{"formula": "Ca3NSb", "sg": "Pm-3m", "case": "+2.4% uniaxial strain along [001]", "xc": "PBE", "V/N [Å³/atom]": 23.5, "experiment": "unstrained Ca3NSb (Pm-3m): volume 22.87 Å³/atom (diffraction)"}
{"formula": "TiTa2C3", "sg": "I4/mmm", "xc": "r2SCAN", "V/N [Å³/atom]": 10.8}
{"formula": "Ti2Mg", "sg": "P63/mmc, No. 194", "xc": "PBEsol", "V/N [Å³/atom]": 17.8}
{"formula": "HfSiC2", "sg": "P3m1, No. 156", "xc": "r2SCAN", "V/N [Å³/atom]": 13.1}
{"formula": "Be2SeS", "sg": "P-4m2, No. 115", "xc": "PBE", "V/N [Å³/atom]": 16.0}
{"formula": "CdHg3Te4", "sg": "P-43m, No. 215", "xc": "PBEsol", "V/N [Å³/atom]": 34.5}
{"formula": "scheelite SrWO4", "xc": "PBE", "V/N [Å³/atom]": 15.2}
{"formula": "AlAs", "case": "pressure: 4 GPa", "xc": "LDA", "V/N [Å³/atom]": 21.5, "experiment": "AlAs (F-43m) at ambient pressure: volume 22.67 Å³/atom (diffraction)"}